Calculated properties

YAlCO (space group R-3m), -2.4% uniaxial strain along [11-20], other dimensions held; vdW-DF-C09; electron effective mass m*: 0.36 m0
Pd3Cu7 (space group C2/m), +2.4% uniaxial strain along [001]; HISS; theoretical band-gap energy: 0.00 eV
stannite Cu2ZnGeSe4 (space group I-42m); CAM-B3LYP; theoretical E_g (direct): 3.405 eV; vs experiment: Cu2ZnGeSe4 (I-4): band gap = 1.38 eV (powder, diffuse reflectance)
Sr5N2Se2 (space group C2/m), +3% biaxial strain in the (001) plane; DFT (PBEsol); theoretical E_g (direct): 0.830 eV
PtTe5 (space group Cmmm); DFT (PBEsol); unit-cell edge length a: 4.013 angstrom; cell length b: 14.41 angstrom; unit cell dimension c: 5.945 angstrom; theoretical density: 8.048 g/cm^3; mean nearest-neighbour distance: 2.835 angstrom
MgMnCu4Zn2 (space group P4/mmm), -1.5% biaxial strain in the (100) plane; DFT (r2SCAN); unit cell dimension c: 5.986 angstrom; theoretical density: 7.447 g/cm^3; mean nearest-neighbour distance: 2.528 angstrom; minimum first-shell distance around Mn: 2.522 angstrom; distance from Mn to its farthest first-shell neighbor: 2.553 angstrom
SnGeO4 (space group Cmmm), -1.2% biaxial strain in the (100) plane; CHGNet 0.3.0+D3(BJ) (machine-learned potential); volume per atom: 10.8 Å3/atom
Ca2AlNS2 (space group Cmc21); TPSSh; theoretical E_g (direct): 4.061 eV
SrMoFeP2 (space group I-4m2), spins parallel; DFT (PBEsol); unit-cell edge length a: 3.862 angstrom; unit cell dimension c: 11.96 angstrom; theoretical density: 5.611 g/cm^3; mean nearest-neighbour distance: 2.513 angstrom
OsRhPtNi (space group Pmmm); SevenNet-0 (machine-learned potential) (remark: without LO-TO splitting); highest phonon wavenumber at q = 0 (without LO–TO splitting): 188 1/cm
NbMoF6 (space group Fm-3m); PET-OMat-S (machine-learned potential); shear modulus (VRH average): 25.76 GPa; aggregate Young's modulus Y (VRH): 70.02 GPa; Poisson's ratio (Voigt–Reuss–Hill average): 0.359
AgW3 (space group Fm-3m); DFT (r2SCAN); lowest optical-branch frequency at the BZ center (negative for an imaginary mode): 94.40 1/cm
HfTe2 (space group P-3m1); DFT (PBEsol); theoretical density: 8.388 g/cm^3; mean nearest-neighbour distance: 2.860 angstrom; unit-cell edge length a: 3.871 angstrom; unit cell dimension c: 6.614 angstrom; average distance from the Hf site to its 6 nearest neighbors: 2.860 angstrom; vs experiment: a = 3.95, c = 6.69 Å (1T)
In3Al3P2As4 (space group P3m1); DFT (r2SCAN); median optical transition energy E_med: 4.494 eV
MnN (space group I4/mmm); DFT (PBEsol); polycrystalline shear wave velocity: 4.373 km/s; Θ_D (elastic): 708.2 K
K5PtAuO2 (space group P4/mmm); MACE-MPA-0 (machine-learned potential); elastic modulus C44: 7.54 GPa; Poisson's ratio (Voigt–Reuss–Hill average): 0.270; polycrystalline P-wave velocity: 2.993 km/s; polycrystalline shear wave velocity: 1.680 km/s; Θ_D (elastic): 179.1 K
TiSn3S7Se (space group R3m), -1% uniaxial strain along [0001]; DFT (PBEsol) (remark: doubtful: the gap is so narrow that the bands may be inverted); hole effective mass m_h* harmonically averaged over directions: 0.793 m0
Cd2Zn3S2Te3 (space group R3m); DFT (PBEsol) (remark: doubtful: the gap is so narrow that the bands may be crossed or inverted); theoretical E_g (direct): 0.034 eV
Be2Si2NAs3 (space group C2); SevenNet-l3i5 (machine-learned potential); bulk elastic modulus: 91 GPa
Hf2WS5Te (space group P3m1); vdW-DF3-opt1; volume per atom: 21.3 Å3/atom
W2Mo2CrC5 (space group Pm), Amm2 order with 0% unlike pairs; PET-OMat-S (machine-learned potential); volume per atom: 10.1 Å3/atom
Cu7Ag (space group P-6m2); WC; theoretical band-gap energy: 0.00 eV
Nb4W2CoNi (space group R-3m), +1% biaxial strain in the (0001) plane; DFT (PBEsol); density of states N(E) averaged over approximately E_F ± 0.2 eV: 0.884 states/eV per atom; spin polarization near the Fermi level: 17.42 %; maximum atom-resolved spin moment: 1.040 Bohr magnetons; strain energy: 2.988 meV per atom; average of the two in-plane principal stresses (tension taken as positive): 3.482 GPa
Nb6AlGaC2 (space group Amm2), +1% biaxial strain in the (010) plane; DFT (PBEsol); density of states N(E) averaged over approximately E_F ± 0.2 eV: 0.435 states/eV per atom; strain energy: 2.528 meV per atom; average of the two in-plane principal stresses (tension taken as positive): 2.721 GPa
Sn4TeS7 (space group P3m1), +1.5% biaxial strain in the (0001) plane; HISS; theoretical E_g (direct): 1.847 eV; hole effective mass m_h* harmonically averaged over directions: 0.528 m0
Ti4GaC2O (space group P-6m2); HISS; volume per atom: 11.5 Å3/atom
β-Nb2C (space group P-31m), -3% uniaxial strain along [11-20]; revTPSS; density of states N(E) averaged over approximately E_F ± 0.2 eV: 0.442 states/eV per atom
Pd3PtNi6 (space group Cm), Cm order with 41% unlike pairs; DFT (r2SCAN); volume per atom: 12.6 Å3/atom
Ni3Fe (space group Pmmm); PET-OMat-S (machine-learned potential); volume per atom: 11.0 Å3/atom; vs experiment: Ni3Fe (Pm-3m): volume = 11.14 Å³/atom (diffraction)
NbV4Ni (space group F-43m); PET-OMat-S (machine-learned potential); ΔE_f: 0.15 eV atom⁻¹
B4NPSb2 (space group R3m); PET-MAD-S 1.6 (machine-learned potential) (remark: without LO-TO splitting); highest phonon wavenumber at q = 0 (without LO–TO splitting): 958 1/cm
B4N2PSb (space group Cm), -2% biaxial strain in the (100) plane; r2SCAN+rVV10; unit-cell edge length a: 13.62 angstrom; cell length b: 2.610 angstrom; unit cell dimension c: 5.240 angstrom; theoretical density: 4.184 g/cm^3; mean nearest-neighbour distance: 1.628 angstrom; minimum first-shell distance around B: 1.409 angstrom